Q: What does r²SCAN give for ZrNbMo2Si2 in Pmn21?
A: The average volume per atom is 16.1 A^3/atom.

Task: estimate the r²SCAN result for Fe2CoGa4 in I4/mmm.
Answer: average volume per atom 12.9 A^3/atom

Q: What does r²SCAN give for Li2TaNbO4 in P-3m1 (2 + 2 superlattice)?
A: The average volume per atom is 9.5 A^3/atom.

Q: What does PET-OMat-S (machine-learned potential) give for Cu3Ag3Sn2 in Pmm2 (1 + 1 superlattice)?
A: The average volume per atom is 17.1 A^3/atom.

Task: estimate the SevenNet-0 (machine-learned potential) result for MnVFeSi in I-4m2 (3 + 3 superlattice).
Answer: average volume per atom 11.3 A^3/atom

Q: What does SevenNet-0 (machine-learned potential) give for YNi in P63/mmc?
A: The average volume per atom is 21.1 A^3/atom.
In the lab, YNi (Pnma) shows a volume of 20.34 Å³/atom (diffraction).

Task: estimate the GGA-PBEsol result for MgIrRuCoC in Pmmm (3/3 superlattice).
Answer: average volume per atom 12.2 A^3/atom

Q: What does rSCAN give for BaSi2 in P6/mmm?
A: The average volume per atom is 25.2 A^3/atom.
In experiments on BaSi2 (P6/mmm), the volume is 26.87 Å³/atom (diffraction).

Task: estimate the HSE06 result for HfNbCr4 in F-43m.
Answer: average volume per atom 14.0 A^3/atom

Task: estimate the GGA-PBEsol result for Co2GaGe in Fm-3m.
Answer: average volume per atom 11.7 A^3/atom

Q: What does GGA-PBEsol give for Ti2TaNbBi2 in P21/m (2/2 superlattice)?
A: The average volume per atom is 19.3 A^3/atom.

Task: estimate the GGA-PBEsol result for lanthanum triiodide in P63/m.
Answer: average volume per atom 38.0 A^3/atom